When Ta3Sb (Pm-3n) is measured, the band gap is 0 eV (A15, a metal, no gap). With MS2, we obtain for A15 Ta3Sb a theoretical band gap Eg of 0.00 eV.
With PBE, we obtain for a 2D sheet of ordered MoS1.5Se0.5 a theoretical band gap Eg of 1.59 eV.
In experiments on unstrained BaTiO3 (perovskite, P4mm), the band gap is 3.3 eV (approximate). With r²SCANh, we obtain for rhombohedral BaTiO3 (R3m, no. 160) (under biaxial strain of +2.4% in the (0001) plane) a theoretical band gap Eg of 3.87 eV.
Calculations on ordered Mo0.75W0.25S2 (Pmm2, no. 25) (under biaxial strain of -0.8% in the (010) plane) with PBE+D3(BJ) yield a theoretical band gap Eg of 0.80 eV.
With PBE, we obtain for HfZrGe2O8 (I-4m2, no. 119) (under biaxial strain of -1.5% in the (001) plane) a theoretical band gap Eg of 4.28 eV.
As measured, RbLaS2 (R-3m) has an optical gap of 3.84 eV (at room temperature, from photoluminescence excitation spectra, on an Eu-doped single crystal). With HSE06@PBE, we obtain for RbLaS2 (R-3m, no. 166) (ε = +1.6% along [0001], all other strain components zero) a theoretical band gap Eg of 3.56 eV.
Calculations on Ag3Bi2 (P-3m1, no. 164) with PBE yield a theoretical band gap Eg of 0.00 eV.
When SnO2 (P42/mnm) is measured, the band gap is 3.5 eV (n-type electrode). Calculations on fluorite-type SnO2 (Fm-3m) with LDA yield a theoretical band gap Eg of 0.33 eV.
With HSE06@PBE, we obtain for spinel MgGa2O4 (under biaxial strain of -1% in the (001) plane) a theoretical band gap Eg of 4.73 eV.
With PBEsol, we obtain for Sc3SbSe3Te3 (Cm, no. 8) a theoretical band gap Eg of 0.60 eV.
Calculations on LuGaO3 (P6_3/mmc, no. 194) with PBE0@PBE yield a theoretical band gap Eg of 5.21 eV.
Experiment gives Sb2Se3 (orthorhombic, Pnma) a band gap of 1.2 eV. Calculations on Sb2Se3 (C2/m, no. 12) with HSE06 (remark: doubtful: the step to a band edge, which was taken from another method's bands, may not hold here) yield a theoretical band gap Eg of 0.53 eV.
Calculations on In2AlGaSb3As (Amm2, no. 38) with LDA yield a theoretical band gap Eg of 0.00 eV.
In experiments on unstrained LaNi2P2 (I4/mmm), the band gap is 0 eV (metallic, no gap). Calculations on LaNi2P2 (I4/mmm, no. 139) (uniaxial strain ∥ [110]: -2%) with SCAN (remark: doubtful: it relaxed to a cell whose proportions differ from the given one's by over 8%) yield a theoretical band gap Eg of 0.00 eV.
Calculations on SnGe4SeTe4 (Cm) (+2% biaxial strain in the (010) plane, other dimensions held) with PBE yield a theoretical band gap Eg of 0.46 eV.
With PBE+D3(BJ), we obtain for PbSiP2 (R3m) (+1.6% biaxial strain in the (0001) plane) a theoretical band gap Eg of 0.36 eV.